MgTiN2 (R-3m, rhombohedral) / DFT (r2SCAN) / calculated density: 4.26 g/cm^3 / energy above the convex hull of competing phases: -119 meV atom⁻¹ / E_coh: 5.56 eV per atom
CaAlSiO4F (C2/c, monoclinic) / DFT (r2SCAN) / calculated density: 3.44 g/cm^3 / energy above the convex hull of competing phases: -1 meV atom⁻¹ / E_coh: 6.26 eV per atom
TiSe2S (P2_1/m, monoclinic) / vdW-DF-cx / calculated density: 4.97 g/cm^3 / energy above the convex hull of competing phases: 23 meV atom⁻¹
GeSi4O2S4 (I-4m2, tetragonal) / DFT (r2SCAN) / calculated density: 2.28 g/cm^3 / energy above the convex hull of competing phases: 151 meV atom⁻¹ / E_coh: 4.73 eV per atom
Cd2ZnSe2S (Cmc2_1, orthorhombic) / r2SCAN+rVV10 / calculated density: 5.31 g/cm^3 / energy above the convex hull of competing phases: 22 meV atom⁻¹ / E_coh: 2.92 eV per atom
In3O3N (R3m, rhombohedral) / DFT (r2SCAN) / calculated density: 6.87 g/cm^3 / energy above the convex hull of competing phases: 75 meV atom⁻¹ / E_coh: 4.20 eV per atom
SnGeSi4 (P-3m1, trigonal) / DFT (r2SCAN) / calculated density: 3.68 g/cm^3 / energy above the convex hull of competing phases: 96 meV atom⁻¹ / E_coh: 4.21 eV per atom
FeCoNiSi2P4 (P-1, triclinic) / DFT (r2SCAN) / calculated density: 5.03 g/cm^3 / E_coh: 4.44 eV per atom / Fermi-level density of states: 0.136 per eV per atom
Cs2AlOHF5 (P2, monoclinic) / r2SCAN+rVV10 / calculated density: 4.05 g/cm^3 / E_coh: 4.45 eV per atom
LaGaO (P4/nmm) / DFT (r2SCAN) / calculated density: 5.53 g/cm^3 / E_coh: 5.37 eV per atom / Fermi-level density of states: 0.335 per eV per atom
BaSnGe (P2_12_12_1, orthorhombic) / DFT (r2SCAN) / calculated density: 5.36 g/cm^3 / energy above the convex hull of competing phases: 44 meV atom⁻¹ / E_coh: 3.66 eV per atom
indium tribromide (InBr3) (P-3, trigonal) / DFT (r2SCAN) / calculated density: 4.67 g/cm^3 / E_coh: 2.59 eV per atom; vs lab value: InBr3 (C2/m): density 4.75 g/cm³, cohesive energy 2.59 eV per atom (heats of formation)
VBO4 (I-4, tetragonal) / DFT (PBEsol) / calculated density: 2.32 g/cm^3
Mg4Al3O (R-3m, rhombohedral) / DFT (r2SCAN) / calculated density: 2.44 g/cm^3 / energy above the convex hull of competing phases: 102 meV atom⁻¹ / E_coh: 3.21 eV per atom / Fermi-level density of states: 0.31 per eV per atom
titanium(II) selenide (TiSe) (R-3m, rhombohedral) / DFT (r2SCAN) / calculated density: 6.10 g/cm^3 / energy above the convex hull of competing phases: 36 meV atom⁻¹ / E_coh: 4.85 eV per atom / Fermi-level density of states: 0.23 per eV per atom
Zr4NbGe2Si (I4/mcm, tetragonal) / DFT (PBEsol) / calculated density: 7.08 g/cm^3 / energy above the convex hull of competing phases: 69 meV atom⁻¹ / Fermi-level density of states: 0.83 per eV per atom
Na4B5C5 (C2/m, monoclinic) / DFT (r2SCAN) / calculated density: 2.41 g/cm^3 / energy above the convex hull of competing phases: 46 meV atom⁻¹ / E_coh: 5.34 eV per atom / Fermi-level density of states: 0.19 per eV per atom
KMnCrO4F (Pna2_1, orthorhombic) / DFT (r2SCAN) / calculated density: 3.06 g/cm^3 / energy above the convex hull of competing phases: 88 meV atom⁻¹ / E_coh: 4.73 eV per atom
Sr2AgZn2V3O12 (I4_1/acd, tetragonal) / DFT (r2SCAN) / calculated density: 4.94 g/cm^3 / E_coh: 5.33 eV per atom
Sr2Ir2O7 (Fd-3m) / DFT (r2SCAN) / calculated density: 7.87 g/cm^3 / energy above the convex hull of competing phases: 70 meV atom⁻¹ / E_coh: 5.13 eV per atom / Fermi-level density of states: 0.55 per eV per atom
NaSc2PS2 (P-3m1, trigonal) / r2SCAN+rVV10 / calculated density: 2.95 g/cm^3 / energy above the convex hull of competing phases: 10 meV atom⁻¹ / E_coh: 5.13 eV per atom
Y3O4F (C2/c, monoclinic) / DFT (r2SCAN) / calculated density: 4.95 g/cm^3 / energy above the convex hull of competing phases: 164 meV atom⁻¹ / E_coh: 6.91 eV per atom
lithium chloride (LiCl) (P6_3mc, hexagonal) / DFT (r2SCAN) / calculated density: 1.72 g/cm^3 / energy above the convex hull of competing phases: -2016 meV atom⁻¹ / E_coh: 3.51 eV per atom; vs lab value: LiCl (Fm-3m): cohesive energy 3.59 eV per atom (with the zero-point energy taken out); LiCl (rock-salt, Fm-3m): density 2.07 g/cm³
AgCu3O2 (R-3m, rhombohedral) / r2SCAN+U / calculated density: 6.49 g/cm^3 / energy above the convex hull of competing phases: 59 meV atom⁻¹